Calculated properties

With AM05, we obtain for a Hf-for-Mg substitution in ilmenite-type magnesium metasilicate (1/14 substitution) (remark: doubtful: differences from other cells or methods may come from unequal k-meshes, smearings or other settings) a maximum site-projected spin moment of 1.252 μB.
With LAK, we obtain for a neutral Na-on-Li antisite in Ba2LiNaH6 (P4/mmm) (vs. pure elements, 40 atoms/cell) (remark: doubtful: it includes the strain energy of another functional's geometry) a formation energy of 0.76 eV.
With r2SCAN meta-GGA, we obtain for α-ThSi2-type strontium disilicide a cell length a of 4.446 angstrom and a c-axis lattice parameter of 13.82 angstrom. As measured, it has a = 4.438, c = 13.83 Å.
With DFT-LDA, we obtain for Al7Ru4Sb (P-1) (short dopant–dopant distance) a calculated energy gap between occupied and unoccupied states of 0.000 eV.
With r2SCAN meta-GGA, we obtain for LaPTe (Pnma) a cell length a of 7.923 angstrom, a b lattice parameter of 4.080 angstrom, a c-axis lattice parameter of 10.29 angstrom, a ρ_calc of 5.942 g/cm³, a mean nearest-neighbour (NN) spacing of 2.896 angstrom and a smallest interatomic separation of 2.473 angstrom.
Calculations on a neutral Ti vacancy (site 1 of 4) in Ti5Mo3C2N2 (C2) (36-atom cell) with HSE06 hybrid DFT yield an electronic DOS in a window of about ±0.4 eV centered on the Fermi energy of 0.359 states/eV per atom.
With r2SCAN+SOC, we obtain for a neutral Ba vacancy in Ba2Ag3InAl4 (P-4m2) (30-atom cell, from the pure elements) (remark: doubtful: it includes the strain energy of another functional's geometry) a formation energy of 3.36 eV.
Calculations on the (11-20) CdPb3S2Se2 surface (R-3m) (4.2 Å thin film) with SCAN+rVV10 (remark: doubtful: it includes the strain energy of another functional's geometry) yield a surface formation energy of 0.31 J m⁻².
Calculations on a neutral In vacancy in In2Ag (Fm-3m) (periodic cell with 24 atoms) with DFT (PBEsol) yield an electronic DOS in a window of about ±0.4 eV centered on the Fermi energy of 0.366 states/eV per atom.
With DFT (PBEsol), we obtain for a (100)-cut slab of FeSb2O6 (thickness: approx. 9 Å) a magnetic moment per atom of 0.47 μ_B/atom.
With PET-OMat-S (machine-learned potential), we obtain for a Bi-for-Sn substitution in Sn2Pt9Sc (P4/mmm) (1/4 substitution) a substitution energy E_sub of 1.54 eV.
With DFT (PBEsol), we obtain for the (11-20) Mn2CaSb2 surface (P-3m1) (8.3 Å thin film) (remark: not the ground state) an electronic DOS in a window of about ±0.2 eV centered on the Fermi energy of 0.916 states/eV per atom, a degree of spin polarisation around EF of -21.06 % and a maximum site-projected spin moment of 3.375 μB.
Calculations on the (100) Mo3WC4 surface (Pmn21) (4.3 Å thin film) with r2SCAN meta-GGA yield an electronic DOS in a window of about ±0.2 eV centered on the Fermi energy of 0.607 states/eV per atom.
With r2SCAN meta-GGA, we obtain for the (001) InCu3Au surface (Imma) (12.7 Å thin film) a surface formation energy of 1.23 J m⁻².
With r2SCAN meta-GGA, we obtain for a neutral B vacancy (3-fold site) in Mn3AlB4 (Pmmm) (32-atom cell) (remark: doubtful: the cell may not be fully relaxed) a total magnetic moment per cell of 21.76 μB and a maximum site-projected spin moment of 2.028 μB.
Calculations on the (110) InAg2Zr surface (Fm-3m) (4.7 Å thin film) with HSE06 hybrid DFT yield a work function Φ of 3.89 eV.
With SCAN+rVV10, we obtain for Co2IrV2 (P4/mbm) a calculated energy gap of 0.00 eV.
With r2SCAN+SOC, we obtain for As substituting for Si (site 1 of 2) in SrCaAuSi3 (Fmmm) (1 in 12) an electronic DOS in a window of about ±0.4 eV centered on the Fermi energy of 0.226 states/eV per atom.
With DFT-LDA, we obtain for the (11-20) Y2SiSe surface (R-3m) (12.1 Å thin film) a calculated energy gap of 0.00 eV.
With DFT (PBEsol), we obtain for Ga3Cu4AgCa2 (C222) an electronic DOS in a window of about ±0.4 eV centered on the Fermi energy of 0.428 states/eV per atom.
With r2SCAN meta-GGA, we obtain for Sn3SiO8 (P3) a formation enthalpy of -1.80 eV per atom.
With DFT (PBEsol), we obtain for the (11-20) face of ruthenium monoboride (RuB) (P-6m2) (9.9 Å thin film) a work function Φ of 4.47 eV.
With rev-vdW-DF2, we obtain for a neutral native Te interstitial in MoTiW2Te8 (Pmm2) (vs. pure elements, 24 atoms/cell) (remark: doubtful: it includes the strain energy of another functional's geometry) a formation energy of 3.07 eV.
Calculations on the (110) surface of Sr2InSn (Fm-3m) (11.3 Å film) with r2SCAN meta-GGA yield a surface formation energy of 0.53 J m⁻².
With DFT (PBEsol), we obtain for neutral H in an interstitial position in CuMn2As2O8 (P-1) (periodic cell with 26 atoms) a total magnetic moment per cell of 19 μB and a maximum site-projected spin moment of 4.078 μB.
With BEEF-vdW, we obtain for a (101)-cut slab of AgTiZr (thickness: approx. 10 Å) an electronic DOS in a window of about ±0.2 eV centered on the Fermi energy of 1.290 states/eV per atom.
Calculations on a Ta-for-Hf substitution in WZr3HfC5 (R3m) (1/4 substitution) with HISS (remark: doubtful: the cells may differ in a second way, such as a distortion that only some of them made, so their differences needn't come from the stated change) yield an electronic DOS in a window of about ±0.4 eV centered on the Fermi energy of 0.123 states/eV per atom.
With PET-OMat-S (machine-learned potential), we obtain for the (001) InAu surface (Cmcm) (12.8 Å thin film) a surface formation energy of 0.62 J m⁻².
With DFT-LDA, we obtain for Cu3Ti2 (I4/mmm) an electronic DOS in a window of about ±0.4 eV centered on the Fermi energy of 0.959 states/eV per atom and a maximum site-projected spin moment of 0.000 μB.
Calculations on a neutral O interstitial in SrIn5 (P6/mmm) (36-atom cell, Sr-rich) with DFT (PBEsol) (remark: doubtful) yield a formation energy of -2.71 eV.
Calculations on Al4Cu3Ag2Ti (Cm) with PET-OMat-S (machine-learned potential) yield a compression modulus of 99 GPa.
Calculations on the (100) surface of YMnFeGe2 (I-4m2) (3.9 Å film) with DFT (PBEsol) yield a surface formation energy of 1.80 J m⁻².